DFT results

- Ti2Ni2Zn3 (space group R-3m), (0001) surface, 12.4 Å film: GGA-PBEsol surface energy 1.4 J/m2
- Hf3NbAl2C2 (space group P3m1), Ge substituting for Al (next to 6 Al, 3 Hf and 3 Nb), 1 in 8: GGA-PBEsol substitution energy -0.5 eV
- Ga₇P₃Sb₄ (space group Cm), point defect Cd_Ga (site 1 of 7), 1 in 21: HSE06 computed gap between filled and empty levels 0.000 eV
- PdPt₃Ca₂Si₄ (space group C222), point defect V_Pt⁰ (5-fold site), 30-atom cell: r²SCAN mean outward shift of the defect site's first shell of neighbours -0.161 Å, largest shift of a host atom 0.262 Å
- cesium nonachlorodibismuthate (space group P321), point defect Pb_Bi, 1 in 4: HSE06 substitution energy 1.0 eV
- ordered CdS₀.₂₅Se₀.₇₅ (space group Pmm2), point defect S_Se⁰ (site 2 of 2), 32-atom cell, from the pure elements: GGA-PBEsol defect formation energy -0.1 eV
- Al₂CuNi (space group R3m), (112̄0) slab, 8.2 Å film: HSE06 (remark: doubtful: it includes the strain energy of another functional's geometry) surface energy 1.3 J/m2
- TiPdNiGa (space group F-43m), (110) surface, 8.5 Å film: r²SCAN density of states within about 0.2 eV of the Fermi level 0.675 states/eV per atom
- GeScBiTe4 (space group I-4m2): r²SCAN density 6.249 g/cm³, mean distance to the nearest neighbour 2.940 Å, lattice constant a 6.069 Å, lattice constant c 12.08 Å, mean distance from Sc to its 6 nearest neighbours 2.998 Å, mean distance from Bi to its 6 nearest neighbours 3.062 Å
- wurtzite CdTe (space group P63mc): r²SCAN lattice constant a 4.632 Å, lattice constant c 7.595 Å; vs experimental value: a = 4.57, c = 7.47 Å
- ordered YSc₂.₅In₀.₅N₄ (space group C2/m), point defect V_Sc⁰ (site 3 of 3), 32-atom cell: GGA-PBEsol largest spin moment on one atom 0.352 μB
- Al6NP4As (space group Pm): M08-SO computed widest gap near the Fermi level 3.101 eV, computed gap between filled and empty levels 3.101 eV
- Ga₃Pt₄HfCa₂ (space group P4̄m2): r²SCAN density of states within about 0.4 eV of the Fermi level 0.488 states/eV per atom
- CaMg4Au2 (space group P42/mnm), (001) surface, 8.9 Å film: HSE06 density of states within about 0.2 eV of the Fermi level 0.252 states/eV per atom
- Pd₃Ba₄ (space group I4̄3d), point defect V_Ba⁰, 28-atom cell: GGA-PBEsol density of states within about 0.4 eV of the Fermi level 0.487 states/eV per atom
- InCdLiTe₃ (space group P1): r²SCAN volume 34 Å³/atom
- calcium triphosphide, slab cut parallel to the (110) plane, about 11 Å thick, with As for the outermost P: GGA-PBEsol mean distance to the nearest neighbour 2.377 Å, height between the outermost atoms 9.703 Å, distance from a replaced site to the nearest atom of the rest of the film 2.271 Å
- GaNi₂La₂ (space group Cmmm), (110) slab, 11.3 Å film: GGA-PBEsol computed band gap 0.0 eV
- Ta3W5 (space group P4/mmm): r²SCAN lattice constant a 3.202 Å, lattice constant c 12.93 Å, density 18.31 g/cm³, mean distance to the nearest neighbour 2.758 Å, shortest distance between two atoms 2.729 Å
- CuNa₅O₂S (space group P4/mmm), point defect Ag_Cu, 1 in 4: GGA-PBEsol computed widest gap near the Fermi level 1.499 eV, computed gap between filled and empty levels 1.499 eV
- Cs2Al2P2O9 (space group P-1), neutral O vacancy (site 4 of 5), 45-atom cell, from the pure elements: LDA (remark: doubtful: it includes the strain energy of another functional's geometry) defect formation energy 4.5 eV
- α-cristobalite SiO2 (space group P41212), (001) surface, 10.6 Å film: SCAN+rVV10 ionization energy 8.4 eV; vs experimental value: SiO2 (amorphous): ionisation energy 9.4 eV
- BaHfP2 (space group R-3m), (11-20) surface, 7.8 Å film: GGA-PBEsol electron affinity 3.2 eV
- Zn₂AuCu₅Y₈ (space group I4/mmm): GGA-PBEsol bulk modulus 78 GPa